{"compound": "rhombohedral RbCrS2 (rubidium chromium sulfide)", "space_group": "R3m", "system": "(10-10)-plane biaxial strain: +1%", "method": "PBEsol", "magnetic moment [μ_B/atom]": 0.75}
{"compound": "hexagonal GdCuO2 (gadolinium copper oxide)", "space_group": "P63/mmc", "system": "under 1.5 GPa pressure", "method": "DD-r2SCANH", "magnetic moment [μ_B/atom]": 1.75}
{"compound": "MnGa", "space_group": "P213", "method": "PBEsol", "magnetic moment [μ_B/atom]": 1.01}
{"compound": "TiMn2Ga", "space_group": "Fm-3m", "system": "+1.2% biaxial strain in the (001) plane", "method": "MGGAC", "remark": "doubtful", "magnetic moment [μ_B/atom]": 1.28}
{"compound": "orthorhombic Pr2Fe3CuB4 (praseodymium iron copper boride)", "space_group": "C222", "method": "r2SCAN+SOC", "magnetic moment [μ_B/atom]": 0.50}
{"compound": "tetragonal intermetallic FePd2Rh", "space_group": "I-4m2", "system": "under 4 GPa pressure", "method": "r2SCAN", "magnetic moment [μ_B/atom]": 1.19}
{"compound": "cubic intermetallic CrSn4", "space_group": "Im-3m", "system": "in the CrAl4 lattice", "method": "PBEsol", "magnetic moment [μ_B/atom]": 0.32}
{"compound": "orthorhombic SrCaIr2Fe2Ge4", "space_group": "C222", "method": "r2SCAN+rVV10", "magnetic moment [μ_B/atom]": 0.54}
{"compound": "rhombohedral intermetallic FeRu2Al", "space_group": "R-3m", "method": "HSE06", "magnetic moment [μ_B/atom]": 0.00}
{"compound": "rhombohedral NiSnF6 (nickel tin fluoride)", "space_group": "R-3", "method": "HSEsol", "magnetic moment [μ_B/atom]": 0.25}
{"compound": "L21 TiCo2Ge", "system": "(110)-plane biaxial strain: -1%", "method": "LDA", "magnetic moment [μ_B/atom]": 0.34, "lab value": "unstrained TiCo2Ge (L2_1, Fm-3m): saturation moment per atom = 0.485 μB"}
{"compound": "tetragonal Mn2PtGe (manganese platinum germanide)", "space_group": "P4/mmm", "method": "r2SCAN", "magnetic moment [μ_B/atom]": 1.97}
{"compound": "NiPt", "space_group": "R-3m", "system": "+2.25% biaxial strain in the (10-10) plane", "method": "rev-vdW-DF2", "magnetic moment [μ_B/atom]": 0.48, "lab value": "unstrained Ni0.5Pt0.5 (alloy, Fm-3m): saturation moment per atom = 0.22 μB (average moment per atom)"}
{"compound": "hexagonal Mn3Ge", "space_group": "P63/mmc", "method": "r2SCAN+rVV10", "magnetic moment [μ_B/atom]": 2.61, "lab value": "Mn3Ge (D0_22, I4/mmm): saturation moment per atom = 0.23 μB (298 K, composition Mn3.4Ge)"}
{"compound": "tetragonal Ba2Fe2OS2F2", "space_group": "I4/mmm", "method": "r2SCAN", "magnetic moment [μ_B/atom]": 0.89}
{"compound": "CdMnTe2", "space_group": "Pmm2", "system": "on the lattice of CdZnTe2", "method": "HSE06", "magnetic moment [μ_B/atom]": 1.25}
{"compound": "Mn2CoAl", "space_group": "F-43m", "system": "+0.5% uniaxial strain along [001]", "method": "r2SCAN", "magnetic moment [μ_B/atom]": 2.00, "lab value": "unstrained Mn2CoAl (F-43m): saturation moment per atom = 0.4825 μB (polycrystal, spontaneous magnetisation from isotherms at 2 K up to 10 T)"}
{"compound": "cubic intermetallic CrMo", "space_group": "Fd-3m", "system": "in the VMo lattice", "method": "WC", "magnetic moment [μ_B/atom]": 0.00}
{"compound": "triclinic CoSnCl4F2", "space_group": "P-1", "method": "HSE06", "magnetic moment [μ_B/atom]": 0.38}
{"compound": "hexagonal W3TiC4 (tungsten titanium carbide)", "space_group": "P-6m2", "method": "LDA (VWN)", "magnetic moment [μ_B/atom]": 0.00}
{"compound": "tetragonal BaNi2Sn2O7 (barium nickel tin oxide)", "space_group": "I4/mmm", "method": "PBEsol+SOC", "remark": "not the ground state", "magnetic moment [μ_B/atom]": 0.32}
{"compound": "SrIr2O6", "space_group": "P-31m", "system": "+1.8% shear strain between [11-20] and [1-100]", "method": "PBEsol", "magnetic moment [μ_B/atom]": 0.03}
{"compound": "trigonal V2S3Te", "space_group": "P3m1", "system": "in the Ge2S3Te lattice", "method": "LDA", "magnetic moment [μ_B/atom]": 0.19}
{"compound": "Ag2CoSn", "space_group": "P63/mmc", "system": "on the lattice of Mg2CoSn", "method": "PBEsol", "magnetic moment [μ_B/atom]": 0.18}